Simulation summary

With r²SCAN+U, we obtain for MnZrO3 (manganese zirconium oxide) [R-3, no. 148] a volume of 12.3 Å³ per atom.
Calculations on Ba3As14 (barium arsenide) [P21/c, no. 14] with SCAN yield a volume of 28.7 Å³ per atom. As measured, it has a volume of 27.58 Å³/atom (diffraction).
With r2SCAN meta-GGA, we obtain for BaMg4Si3 (barium magnesium silicide) [P4/mmm, no. 123] a volume of 22.9 Å³ per atom. Measurements on BaMg4Si3 (P4/mmm) find a volume of 22.90 Å³/atom (293 K, diffraction).
With r2SCAN meta-GGA, we obtain for ZnTa2O6 (zinc tantalum oxide) [Imm2, no. 44] a volume of 12.1 Å³ per atom. In the lab, ZnTa2O6 (Pbcn) shows a volume of 11.32 Å³/atom (diffraction).
Calculations on AgZn2GaS4 (silver zinc gallium sulfide) [I-42m, no. 121] with r2SCAN meta-GGA yield a volume of 20.5 Å³ per atom.
With r2SCAN meta-GGA, we obtain for Sr4Mo4O11 (strontium molybdenum oxide) [P4/mmm, no. 123] a volume of 13.2 Å³ per atom.
With r2SCAN meta-GGA, we obtain for intermetallic ScIn3 [I4/mmm, no. 139] a volume of 22.9 Å³ per atom. Measurements on ScIn3 (Pm-3m) find a volume of 22.18 Å³/atom (diffraction).
Calculations on o-MnYbO3 with HSE06 hybrid DFT yield a volume of 11.1 Å³ per atom. Experimentally, it has a volume of 11.02 Å³/atom (diffraction).